rVV10 run on tantalum tungsten nitride Ta5W3N8 (C2/m, No. 12) finished: computed band gap = 0.00 eV
AM05 run on Ta-Ir-Rh-Al compound TaIrRhAl (R3m, No. 160) (remark: doubtful: it includes the strain energy of another functional's geometry) finished: E_form = -0.65 eV atom⁻¹
SevenNet-0 (machine-learned potential) run on SrBi2ZrO6 (R3), at 6 GPa finished: volume = 15.2 A^3/atom
SCAN run on Al5As3Sb2 (Imm2, No. 44), (001) plane strained biaxially by +2% finished: strain-induced change in total energy = 6.289 meV atom⁻¹, avg. in-plane stress (+ = tension) = 1.973 GPa
r²SCAN run on tantalum niobium sulfide TaNb5S6 (P-31m, No. 162), (0001) plane strained biaxially by +1% (remark: without LO-TO splitting) finished: top zone-centre optical mode = 372 1/cm
PET-OMat-S+D3(BJ) (machine-learned potential) run on Ga2NP (P3m1, No. 156), lattice fixed to that of Ga2NAs (remark: without LO-TO splitting) finished: top zone-centre optical mode = 564 1/cm
PBEsol run on hcp Co (P63/mmc), +4.5% shear strain between [1-100] and [0001] finished: electronic DOS in a window of about ±0.2 eV centered on the Fermi energy = 0.858 states/eV per atom, mean Fermi speed = 3.431 10⁵ m/s, spin polarisation near the Fermi level = -62.27 %, maximum site-projected spin moment = 1.635 Bohr magnetons, strain-induced change in total energy = 7.547 meV atom⁻¹, shear stress = 5.007 GPa [measured: unstrained Co (P63/mmc): ordered moment = 1.71 μB (powder, for Co)]
r²SCAN run on gallium aluminum nitride GaAl2N3 (Imm2, No. 44), +0.75% [001] uniaxial strain finished: a = 3.113 Å, unit-cell parameter b = 9.340 Å, c-axis length = 4.442 Å, crystallographic density Dx = 4.261 g/cc, mean nearest-neighbor separation = 1.898 Å, minimum first-shell distance around Ga = 1.949 Å
HSE06 run on Cs2K2Mg4SbAs3 (I4mm, No. 107), (001) plane strained biaxially by -0.75% finished: computed Eg (direct) = 1.648 eV, strain-induced change in total energy = 0.580 meV atom⁻¹, avg. in-plane stress (+ = tension) = -0.404 GPa
HSE06 run on Sr-Ca-Ni-Zn compound SrCaNi2Zn (Imm2, No. 44), lattice fixed to that of SrCaPd2Zn finished: lowest zone-center optical phonon frequency (negative if imaginary) = 83.97 1/cm
r²SCAN run on indium aluminum telluride InAlTe2 (C2/m, No. 12) finished: mean distance d_avg of the 2 nearest atoms from the Te site = 2.630 Å
PBEsol run on cesium lanthanum lutetium sulfide Cs2LaLuS4 (P-3m1, No. 164) finished: volume = 29.0 A^3/atom
HSE06 run on γ′-TaCo3, (111) plane strained biaxially by +2.4% (remark: without LO-TO splitting) finished: top zone-centre optical mode = 302 1/cm
PET-OMat-S+D3(BJ) (machine-learned potential) run on indium gallium sulfide InGaS2 (P3m1, No. 156) finished: bulk modulus B = 29 GPa
PBEsol run on CdSbS2Br (C2/m, No. 12) finished: total (electronic + ionic) dielectric constant = 41.8
r2SCAN+D4+SOC run on CsCaInBr2Cl4 (C2, No. 5) finished: computed Eg (direct) = 3.897 eV
WC run on In2Ga3P2Bi3 (R3m, No. 160) (remark: doubtful: it includes the strain energy of another functional's geometry) finished: E_form = 0.02 eV atom⁻¹
LDA run on CuAuSn8 (C222) finished: electronic DOS in a window of about ±0.2 eV centered on the Fermi energy = 0.444 states/eV per atom
WC run on Zn3AsBr3 (Pm) finished: E_form = -0.67 eV atom⁻¹
rVV10 run on Ti3STe5 (P3m1, No. 156) finished: volume = 26.7 A^3/atom
PET-OMat-S (machine-learned potential) run on La-Sc-Mg compound LaSc2Mg3 (P4/mmm, No. 123) (remark: doubtful: it relaxed to a cell whose proportions differ from the given one's by over 8%) finished: Hill shear modulus = 17.27 GPa, aggregate Young's modulus Y (VRH) = 45.43 GPa, C11 = 46.58 GPa, C12 = 38.26 GPa, C13 = 38.27 GPa, C33 = 45.78 GPa
PBEsol run on nickel tin germanide Ni8SnGe (C2/m, No. 12) finished: volume = 12.6 A^3/atom
SCAN+rVV10 run on Au2SnGeTe4 (Fmm2, No. 42), lattice fixed to that of Ag2SnGeTe4 finished: computed band gap = 0.00 eV
HSE06 run on rubidium lead iodide Rb2PbI4 (C2/m, No. 12) finished: a = 15.67 Å, unit-cell parameter b = 4.785 Å, c-axis length = 10.11 Å, crystallographic density Dx = 4.425 g/cc, mean nearest-neighbor separation = 3.389 Å, angle between the a and c axes of the conventional cell = 118.6 deg